Calculated properties

PbPd$_2$Li (space group No. 225); PBEsol; mass per unit volume 10.92 g/cc; mean nearest-neighbour distance 2.763 Å; lattice constant a 6.381 Å; average Pb-site bond length (8 nearest neighbors) 2.763 Å [measured: a = 6.38 Å (cubic, X-ray diffraction)]
zinc blende gallium antimonide (space group No. 216), -1.2% (001) biaxial strain; PBEsol; mass per unit volume 5.651 g/cc; mean nearest-neighbour distance 2.634 Å; shortest Sb nearest-neighbour distance 2.634 Å; d$_{max}$ from Sb to its first coordination shell 2.634 Å; relative change in the (001) interplanar spacing 1.013 % [measured: unstrained GaSb (cubic, F-43m): density = 5.61 g/cm³]
Li (space group Im-3m), started as I-43d; PBEsol; mass per unit volume 0.572 g/cc; mean nearest-neighbour distance 2.969 Å; lattice constant a 3.428 Å; minimum distance from Li to any other atom 2.969 Å [measured: density = 0.53 g/cm³ (bcc, 298 K), a = 3.509 Å (bcc, 293 K)]
Ru$_3$NbAl$_2$ (space group No. 123); PBEsol; mass per unit volume 8.880 g/cc; mean nearest-neighbour distance 2.619 Å; lattice constant a 3.060 Å; length of lattice vector c 8.986 Å; average Al-site bond length (8 nearest neighbors) 2.621 Å
LiI (space group Fm-3m); PBEsol; mass per unit volume 4.323 g/cc; mean nearest-neighbour distance 2.951 Å; lattice constant a 5.903 Å; average Li-site bond length (6 nearest neighbors) 2.951 Å [measured: density = 4.08 g/cm³ (298 K, Eu-activated), a = 6 Å (rock salt, X-ray diffraction)]
strontium monosilicide (space group No. 63); PBEsol; mass per unit volume 3.585 g/cc; mean nearest-neighbour distance 2.844 Å; lattice constant a 4.746 Å; unit cell dimension b 11.28 Å; length of lattice vector c 4.005 Å; average Si-site bond length (2 nearest neighbors) 2.467 Å [measured: density = 3.47 g/cm³ (CrB type (CaSi isotype), single crystal, X-ray density), a = 4.826, b = 11.337, c = 4.052 Å (on the paper's own axes)]
NaTl-type GaLi; PBEsol; mass per unit volume 4.374 g/cc; mean nearest-neighbour distance 2.664 Å; lattice constant a 6.152 Å; average Ga-site bond length (8 nearest neighbors) 2.664 Å [measured: a = 6.15 Å (NaTl type, measured at 300 K, corrected to 10 K for thermal expansion)]
RhCuO$_2$ (space group No. 166); PBEsol; mass per unit volume 8.266 g/cc; mean nearest-neighbour distance 2.122 Å; lattice constant a 3.103 Å; length of lattice vector c 14.34 Å; average Cu-site bond length (6 nearest neighbors) 2.225 Å [measured: a = 3.08, c = 17.09 Å]